Q: What does GGA-PBEsol give for monoclinic Ga2InN6Sc2Y [Cm, monoclinic]?
A: The compression modulus is 133 GPa.

Q: What does r²SCAN give for rhombohedral KNb2O6Rb [R3m, rhombohedral] (remark: without LO-TO splitting)?
A: The highest-frequency Γ mode without LO–TO splitting is 883 1/cm.

Task: estimate the SOGGA11 result for tetragonal CSi2SrTa2 [P4/mmm, tetragonal].
Answer: mean density of states in a window of roughly ±0.2 eV centred on E_F 0.414 states/eV per atom, Voigt–Reuss–Hill shear modulus 70.71 GPa, Young's modulus (Voigt–Reuss–Hill average) 177.4 GPa, elastic stiffness coefficient c11 274.2 GPa, elastic stiffness coefficient c12 104.9 GPa and elastic stiffness coefficient c13 50.12 GPa

Q: What does LDA give for orthorhombic AlGa3P4 [Amm2, orthorhombic]?
A: The cell volume per atom is 19.8 Å^3/atom.

Q: What does r²SCAN give for cubic HfIr2Sc [Fm-3m, cubic]?
A: The cell volume per atom is 17.1 Å^3/atom.

Experimentally, unstrained CuO3Sr2 (Immm) has an optical gap of 1.5 eV (roughly, the absorption edge, at an unstated temperature).
Task: estimate the r²SCAN+rVV10 result for orthorhombic CuO3Sr2 [Immm, orthorhombic] (uniaxial strain ε = +1% along [001]).
Answer: computed band gap 0.00 eV

Q: What does r²SCAN give for tetragonal Nb2NiPt [I4/mmm, tetragonal]?
A: The cell volume per atom is 15.2 Å^3/atom.

Q: What does HSE12s give for orthorhombic BaCa2Zn2 [Cmmm, orthorhombic]?
A: The lowest ω_opt(Γ) (< 0 if imaginary) is 53.88 1/cm.

Q: What does PET-OMat-S (machine-learned potential) give for rhombohedral B4Ga3P7 [R3m, rhombohedral] (remark: without LO-TO splitting)?
A: The highest-frequency Γ mode without LO–TO splitting is 746 1/cm.

Task: estimate the SevenNet-l3i5 (machine-learned potential) result for NbTiMo4 [Cmmm].
Answer: lowest ω_opt(Γ) (< 0 if imaginary) 125.2 1/cm

Task: estimate the r²SCAN result for hexagonal SeZn (uniaxial strain ε = -0.5% along [11-20]).
Answer: average transverse strain 0.143 %

Q: What does r²SCAN+rVV10 give for chalcopyrite As2CdSi [I-42d, tetragonal] (+3% shear deformation between [110] and [001])?
A: The strain energy E_s is 3.157 meV/atom and the shear component of the stress tensor is 1.422 GPa.

Task: estimate the HSEsol result for tetragonal Pt2SiTi3 [P4/mmm, tetragonal] (at the lattice parameters of Ti3Pt2Ga).
Answer: computed band gap 0.00 eV

Task: estimate the GGA-PBEsol result for cubic BaF6Si [Fm-3m, cubic] (remark: doubtful).
Answer: mean Ba-site bond distance (CN = 6) 2.555 Å

Task: estimate the LDA result for Sc2SbTe [R-3m].
Answer: cell volume per atom 23.8 Å^3/atom

Task: estimate the PBEsol+D3 result for cubic Ag5Sr [F-43m, cubic].
Answer: ΔE_f -0.17 eV/atom

Q: What does r²SCAN give for InGaAsP [P-4m2] (-0.75% uniaxial strain along [001])?
A: The computed min. direct gap is 0.859 eV.

Task: estimate the r²SCAN result for tetragonal AgCd2GaTe4 [I-42m, tetragonal] (+0.5% (001) biaxial strain).
Answer: computed band gap 0.92 eV

Q: What does rigid-ion Morse (force field) give for tetragonal Mg4O5Zn [I4/mmm, tetragonal] (-1.2% (001) biaxial strain)?
A: The cell volume per atom is 9.3 Å^3/atom.

Task: estimate the DD-r²SCANH result for Al4TeSeS2 [R3m].
Answer: computed band gap 1.63 eV

Q: What does LDA give for trigonal Cu2KNaSe2 [P-3m1, trigonal] (-2% (0001) biaxial strain)?
A: The strain energy E_s is 9.374 meV/atom and the average in-plane normal stress (+ tensile, − compressive) is -3.838 GPa.

Task: estimate the PET-MAD-S 1.6 (machine-learned potential) result for CsScBiH [P3m1] (remark: without LO-TO splitting).
Answer: highest-frequency Γ mode without LO–TO splitting 1389 1/cm

Q: What does r²SCAN give for tetragonal GaHfNi [I4mm, tetragonal]?
A: The cell volume per atom is 15.2 Å^3/atom.

Task: estimate the GLLB-SC result for Cd4SSeTe2 [P-42m].
Answer: m_h* (harmonic average over directions) 0.229 m_0

Q: What does GGA-PBEsol give for orthorhombic Cl4CsK2Li [Cmmm, orthorhombic] (remark: doubtful)?
A: The m_h* (harmonic average over directions) is 1.591 m_0.

Task: estimate the r²SCAN-L result for tetragonal Cu2STe [P-4m2, tetragonal] (+0.8% (100) biaxial strain).
Answer: mean density of states in a window of roughly ±0.2 eV centred on E_F 0.671 states/eV per atom, average Fermi velocity 4.380 10⁵ m/s, strain energy E_s 0.249 meV/atom and average in-plane normal stress (+ tensile, − compressive) 0.617 GPa

Q: What does PBEsol+DMFT give for monoclinic Ir2La2Pd [C2/m, monoclinic]?
A: The largest long-lived d-shell local moment in the paramagnetic state is 0.036 μB, the largest unscreened (instantaneous) d-shell local moment is 0.775 μB and the quasiparticle mass enhancement is 1.010.

Task: estimate the GGA-PBEsol result for orthorhombic Bi2Se7Sr2 [Imma, orthorhombic].
Answer: lowest ω_opt(Γ) (< 0 if imaginary) -135.6 1/cm

Q: What does PET-OMat-S (machine-learned potential) give for trigonal BeMgTe6Zn4 [P3m1, trigonal]?
A: The compression modulus is 43 GPa.

Q: What does DD-RSH-CAM give for orthorhombic F6SrZr [Cmme, orthorhombic]?
A: The computed band gap is 12.71 eV.

Q: What does LDA give for Rb2NaInI2Cl2 [P2/m]?
A: The electron band mass is 0.55 m_0.

Q: What does HISS give for orthorhombic MgPbSnTe3 [Imm2, orthorhombic]?
A: The computed band gap is 0.50 eV.